When V2In2O7 (space group Fd-3m) is calculated with HSE, the calculated minimum vertical gap between the valence and conduction bands is 2.64 eV.

We ran HSE on BaK2O2 (space group P-3m1) and found that its calculated minimum vertical gap between the valence and conduction bands is 4.01 eV and its calculated electronic band gap Eg with SOC included is 3.62 eV.

We ran HSE on Ba2Ge2Se5 (space group Pnma) and found that its calculated minimum vertical gap between the valence and conduction bands is 2.08 eV and its calculated electronic band gap Eg with SOC included is 1.99 eV.

In experiments on CrTaO4 (alloy, P42/mnm), the band gap is 2.82 eV (UV-vis diffuse reflectance). We ran HSE on CrTaO4 (space group I41md) and found that its calculated minimum vertical gap between the valence and conduction bands is 3.78 eV.

When Rb2Ga2B2P4O18H2 (space group P-1) is calculated with HSE, the calculated minimum vertical gap between the valence and conduction bands is 6.99 eV.

We ran HSE on Ba2Hf7O16 (space group R-3) and found that its calculated minimum vertical gap between the valence and conduction bands is 5.93 eV and its calculated electronic band gap Eg with SOC included is 5.71 eV.

We ran HSE06+D3 on Ag2CdSiSe3S (space group Cm) and found that its calculated minimum vertical gap between the valence and conduction bands is 1.72 eV, its calculated electronic band gap Eg with SOC included is 1.59 eV, its calculated density is 5.46 g/cm³ and its energy relative to competing phases is 39 meV atom⁻¹.

When Zn8GaO14B2H3 (space group C2) is calculated with r²SCANh, the calculated minimum vertical gap between the valence and conduction bands is 3.73 eV, the calculated electronic band gap Eg with SOC included is 3.73 eV, the calculated density is 4.10 g/cm³ and the energy relative to competing phases is 89 meV atom⁻¹.

We ran HSE on Cd4Te4O14 (space group P-1) and found that its calculated minimum vertical gap between the valence and conduction bands is 3.73 eV, its calculated electronic band gap Eg with SOC included is 3.72 eV, its calculated density is 6.56 g/cm³ and its energy relative to competing phases is 8 meV atom⁻¹.

When Ga2CdO4 (Fd-3m) is measured, the band gap is 3.5 eV (powder, diffuse reflectance). We ran HSE on Ga2CdO4 spinel and found that its calculated minimum vertical gap between the valence and conduction bands is 3.50 eV.

When K2SiS3 (space group P-1) is calculated with HSE, the calculated minimum vertical gap between the valence and conduction bands is 4.04 eV and the calculated density is 2.00 g/cm³.

We ran r²SCANh on Cd3HgMg8S12 (space group P1) and found that its calculated minimum vertical gap between the valence and conduction bands is 3.33 eV, its calculated electronic band gap Eg with SOC included is 3.32 eV, its calculated density is 3.29 g/cm³ and its energy relative to competing phases is 24 meV atom⁻¹.

Experimentally, AlGaCu2Te4 (alloy, I-42d) has a band gap of 1.65 eV (film, optical absorption). When AlGaCu2Te4 (space group I-4) is calculated with HSE, the calculated minimum vertical gap between the valence and conduction bands is 1.70 eV.

Experimentally, GaGeTe (R-3m) has a density of 5.46 g/cm³ (rhombohedral, calculated from lattice parameters, X-ray). When GaGeTe (space group R-3m) is calculated with HSE, the calculated minimum vertical gap between the valence and conduction bands is 1.09 eV, the calculated electronic band gap Eg with SOC included is 0.99 eV, the calculated density is 5.07 g/cm³ and the energy relative to competing phases is -1 meV atom⁻¹.

We ran HSE on HgMgSi2As4 (space group I-4) and found that its calculated minimum vertical gap between the valence and conduction bands is 1.49 eV and its calculated electronic band gap Eg with SOC included is 1.42 eV.

In the lab, Fe2Sr2O5 (Ima2) shows a band gap of 2.0 eV (film, optical transmission edge). We ran r²SCANh on Fe2Sr2O5 (space group Fmmm) and found that its calculated minimum vertical gap between the valence and conduction bands is 2.73 eV, its calculated density is 5.00 g/cm³ and its energy relative to competing phases is 29 meV atom⁻¹.